Simulation summary

Task: estimate the r2SCAN+rVV10 result for ZnSbCl7 (C2).
Answer: average volume per atom 25.3 Å3/atom

Task: estimate the r2SCAN+rVV10 result for monoclinic Sc2MnAlBi (P2_1/m).
Answer: density 5.73 g/cm³, decomposition energy ΔEd (compound minus competing phases) 158 meV per atom, cohesive energy 4.07 eV/atom and density of states at the Fermi level 0.33 per eV per atom

Task: estimate the hybrid DFT (HSE06) result for tetragonal KCoO2 (I-42d).
Answer: HSE06 mean altermagnetic band splitting 0.017 eV

Q: What does HSE06+D3 give for rhombohedral ZnTe (R3m)?
A: The calculated minimum direct energy gap is 2.45 eV, the density is 5.82 g/cm³ and the decomposition energy ΔEd (compound minus competing phases) is 6 meV per atom.
In experiments on ZnTe (F-43m), the band gap is 2.39 eV (2 K). In experiments on ZnTe (zincblende, F-43m), the density is 5.639 g/cm³.

Q: What does r2SCAN+DMFT at 600 K with a fixed double counting give for cubic VFeRhGa (F-43m) (double counting: fixed, bands: r2scan, kelvin: 600)?
A: The magnetic-ion contribution to the states at the poorer edge of the DMFT gap (0 if there is no gap or a wide band sets it) is 0.00 %.

Q: What does r2SCAN+rVV10 give for trigonal AlSnN (P3m1)?
A: The heat of formation is -1.06 eV/atom.

Q: What does hybrid DFT (HSE06) give for orthorhombic Ra2ThO4 (Pbca)?
A: The HSE06 Young's modulus is 88 GPa, the G is 33 GPa, the bulk modulus of elasticity is 88 GPa, the modulus of rigidity for the most compliant shear plane and direction is 23.3 GPa and the amorphous-limit thermal conductivity is 0.58 W/mK.

Task: estimate the DFT (r2SCAN) result for CuSO4·3H2O (Cc).
Answer: G 20 GPa and Young's modulus E 52 GPa

Q: What does DFT (r2SCAN) give for monoclinic NiNb2N4 (C2/c)?
A: The calculated energy band gap is 0.32 eV.

Q: What does DFT (r2SCAN) give for NbO2 (I41/a)?
A: The average volume per atom is 11.7 Å3/atom.

Task: estimate the DFT (r2SCAN) result for hexagonal Sr3RuSb3 (P6_3/mcm).
Answer: density 5.20 g/cm³, decomposition energy ΔEd (compound minus competing phases) 343 meV per atom, cohesive energy 3.42 eV/atom and density of states at the Fermi level 0.16 per eV per atom

Q: What does r2SCAN+rVV10 give for monoclinic Sb3Te5 (C2/m)?
A: The net spin moment is 0.00 μB per atom.

Task: estimate the DFT (r2SCAN) result for a trigonal NbV3Cr4Al4(10-10) slab (P-3m1).
Answer: specific surface energy 2.16 J/m²

Q: What does r2SCAN+U+rVV10 give for triclinic NiW2O7 (P-1)?
A: The maximum local magnetic moment is 1.70 Bohr magnetons, the net magnetization is 0.00 T and the energy change from FM to the most stable non-FM ordering is -4 meV per magnetic atom.

Task: estimate the DFT (r2SCAN) result for rhombohedral Ag3VO4 (R3c).
Answer: average volume per atom 14.3 Å3/atom
Measurements on Ag3VO4 (C2/c) find a volume of 14.58 Å³/atom (100 K, diffraction).

Task: estimate the DFT (r2SCAN) result for rhombohedral RbNdTc2O6 (R3).
Answer: density 6.94 g/cm³

Task: estimate the r2SCAN+U result for monoclinic Mg3V7Si5O20 (C2/m).
Answer: G 113 GPa and Young's modulus E 286 GPa

Task: estimate the DFT (r2SCAN) result for TaO (Pm-3m).
Answer: density 13.17 g/cm³, cohesive energy 7.56 eV/atom and density of states at the Fermi level 0.266 per eV per atom

Q: What does r2SCAN+rVV10 give for tetragonal AcPtPO (I4/mmm) (spin polarization neglected)?
A: The density is 10.49 g/cm³, the cohesive energy is 6.20 eV/atom and the density of states at the Fermi level is 0.422 per eV per atom.

Q: What does r2SCAN+U give for monoclinic BaCuFeF6 (P2_1/c)?
A: The density is 4.78 g/cm³ and the decomposition energy ΔEd (compound minus competing phases) is 80 meV per atom.

Q: What does DFT (r2SCAN) give for Sr4Mo4O11 (Pba2)?
A: The density is 5.27 g/cm³ and the cohesive energy is 5.46 eV/atom.

Task: estimate the diffusion Monte Carlo on cohesion (with LDA's fixed nodes, against r2SCAN+rVV10) result for SrC2 (C2/m).
Answer: diffusion Monte Carlo correction to the cohesive energy -0.11 eV/atom

Q: What does r2SCAN+rVV10 give for triclinic BiNbSbSe6 (P1)?
A: The average volume per atom is 26.8 Å3/atom.

Q: What does DFT (r2SCAN) give for Y2WN4 (Pnma) (no spin)?
A: The average volume per atom is 15.4 Å3/atom.